Mg4ZnSeTe4 (Cm), +2.25% biaxial strain in the (001) plane, other dimensions held
functional: PBEsol+D4
remark: doubtful
hole conductivity effective mass (directional harmonic mean): 0.374 mₑ

trigonal La<sub>3</sub>YLu<sub>2</sub>O<sub>9</sub> (P3m1, No. 156), [0001] axis strained uniaxially by +0.5%
functional: HSE06 hybrid DFT
lattice constant a: 3.769 angstrom
lattice parameter c: 17.95 angstrom
ρ: 7.515 g/cm^3
mean distance to the closest neighbouring atom: 2.322 angstrom
shortest Lu nearest-neighbour distance: 2.184 angstrom
distance from lutetium to the furthest atom in its first coordination sphere: 2.228 angstrom

trigonal CoPdAu<sub>2</sub>In (P3m1, No. 156)
functional: AM05
density of states within about 0.4 eV of the Fermi energy: 1.037 states/eV per atom
highest spin moment of any atom: 1.877 Bohr magnetons

NaCl
functional: DFT (PBEsol)
modulus of rigidity (Hill average): 15.46 GPa
E<sub>VRH</sub>: 38.91 GPa
elastic modulus C<sub>11</sub>: 56.87 GPa
elastic modulus C<sub>12</sub>: 11.85 GPa
elastic modulus C<sub>44</sub>: 11.97 GPa
measured: shear modulus 14.8 GPa (isotropic-solid value), Young's modulus 38 GPa (cubic, polycrystal, 293 K), C11 48.7 GPa (single crystal, 300 K), C12 12.6 GPa (NaCl structure, 298 K, adiabatic), C44 12.6 GPa (single crystal, 298 K, adiabatic)

monoclinic Ca<sub>4</sub>HfPtO<sub>8</sub> (P2/m, No. 10), (010) in-plane biaxial strain of -3%
functional: HSE06 hybrid DFT
calculated minimum direct band gap: 2.963 eV
median energy of optical transitions: 10.28 eV

orthorhombic VS<sub>3</sub> (Cmcm, No. 63), using the NbS<sub>3</sub> cell parameters
functional: HSE06+D3(BJ)
magnetic moment: 0.25 Bohr magnetons per atom

Fe3Mn2Ni (C2/m), at 9 GPa
functional: r2SCAN meta-GGA
remark: doubtful
density of states within about 0.2 eV of the Fermi energy: 0.931 states/eV per atom
spin polarisation near the Fermi level: -3.83 %
highest spin moment of any atom: 2.390 Bohr magnetons

LaRuN2 (P3121)
functional: MACE-MPA-0 (machine-learned potential)
volume: 15.5 Å^3/atom

triclinic C<sub>22</sub>H<sub>25</sub>Br<sub>2</sub>NO<sub>2</sub>S<sub>2</sub>Ge (P-1, No. 2)
functional: DFT (PBEsol)
remark: doubtful: it includes the strain energy of another functional's geometry
E<sub>f</sub>: -0.10 eV atom⁻¹

trigonal TiV<sub>3</sub>In<sub>2</sub>C<sub>2</sub> (P3m1, No. 156)
functional: r2SCAN meta-GGA
E<sub>f</sub>: -0.55 eV atom⁻¹

cubic SrCaFeGeO<sub>6</sub> (F-43m, No. 216), using the SrCaFeSnO<sub>6</sub> cell parameters
functional: LDA (VWN)
density of states within about 0.2 eV of the Fermi energy: 0.204 states/eV per atom
spin polarisation near the Fermi level: 69.84 %
highest spin moment of any atom: 3.126 Bohr magnetons

triclinic PbBiAsSe<sub>5</sub> (P-1, No. 2)
functional: HISS
volume: 29.4 Å^3/atom